At the hybrid DFT (HSE06) level, Sr(PF6)Cl (space group Pnma, #62) shows a calculated Eg (direct) of 7.33 eV.
According to hybrid DFT (HSE06), In2Zr(BO3)2 (space group R-3, #148) has a calculated Eg (direct) of 3.64 eV, a density of 4.15 g cm⁻³ and a ΔE vs. competing phases of 69 meV per atom.
At the HSE06+D3 level, Hg2CdCl4 (space group C2/m) shows a calculated Eg (direct) of 3.70 eV, a density of 5.88 g cm⁻³ and a ΔE vs. competing phases of 64 meV per atom.
In the lab, AlPO4 (phase not stated) shows a density of 2.56 g/cm³ (296 K). At the hybrid DFT (HSE06) level, aluminum phosphate (AlPO4) (space group Cmcm, #63) shows a calculated Eg (direct) of 7.38 eV, a density of 3.47 g cm⁻³ and a ΔE vs. competing phases of 99 meV per atom.
At the hybrid DFT (HSE06) level, KNaTe3 (space group Pmmn) shows a calculated Eg (direct) of 1.27 eV.
At the hybrid DFT (HSE06) level, cesium tin fluoride (CsSnF3) (space group R3m, #160) shows a calculated Eg (direct) of 4.13 eV and a calculated band-gap energy (incl. SOC) of 4.00 eV.
According to hybrid DFT (HSE06), RbPN2 (space group Fd-3m, #227) has a calculated Eg (direct) of 4.33 eV.
Measurements on SrSiN2 (P21/c) find a band gap of 4.2 eV (powder, diffuse reflectance). At the hybrid DFT (HSE06) level, SrSiN2 (space group P21/c, #14) shows a calculated Eg (direct) of 4.22 eV.
In the lab, LiF (Fm-3m) shows a band gap of 14.2 eV (single crystal, direct). According to hybrid DFT (HSE06), lithium fluoride (LiF) has a calculated Eg (direct) of 11.67 eV.
According to hybrid DFT (HSE06), RbB2F7 (space group P-421m, #113) has a calculated Eg (direct) of 10.93 eV.
According to hybrid DFT (HSE06), Ho2CrO6 (space group I41/acd) (remark: 4f levels left out) has a calculated Eg (direct) of 2.74 eV.
At the r2SCAN+rVV10 level, LiCrS2 (space group I41/amd, #141) shows a calculated Eg (direct) of 0.85 eV.
At the hybrid DFT (HSE06) level, NaLiNb2O6 (space group R3, #146) shows a calculated Eg (direct) of 4.78 eV.
At the hybrid DFT (HSE06) level, NaAu(CN)2 (space group R-3m, #166) shows a calculated Eg (direct) of 3.21 eV and a calculated band-gap energy (incl. SOC) of 2.95 eV.
At the hybrid DFT (HSE06) level, Cu2ZrTeI4 (space group I4/m, #87) shows a calculated Eg (direct) of 1.10 eV.
According to hybrid DFT (HSE06), RbNaHF (space group P4/nmm) has a calculated Eg (direct) of 4.94 eV.
At the DFT (r2SCAN) level, alpha-zirconium sulfate (NSP calculation) shows a calculated Eg (direct) of 4.30 eV.
According to hybrid DFT (HSE06), CsNaLi3Cl5 (space group Pm) has a calculated Eg (direct) of 6.47 eV.
According to hybrid DFT (HSE06), Bi2SnO5 (space group Cmc21, #36) has a calculated Eg (direct) of 3.24 eV.
At the hybrid DFT (HSE06) level, Cs2SeF6 (space group Fm-3m, #225) shows a calculated Eg (direct) of 5.81 eV.
Experimentally, Al2S3 (α, P61) has a band gap of 4.1 eV (300 K). According to hybrid DFT (HSE06), aluminum sulfide (Al2S3) (space group R-3c, #167) has a calculated Eg (direct) of 3.70 eV.
At the hybrid DFT (HSE06) level, ScTeCl (space group Cccm, #66) shows a calculated Eg (direct) of 1.40 eV.
In experiments on MgAl2S4 (Pnma), the band gap is 4.33 eV (single crystal, 13 K, optical absorption). According to DFT (r2SCAN), magnesium thioaluminate (MgAl2S4) (space group R-3m, #166) has a calculated Eg (direct) of 2.72 eV.
According to hybrid DFT (HSE06), HgIO3 (space group P-1, #2) has a calculated Eg (direct) of 3.97 eV.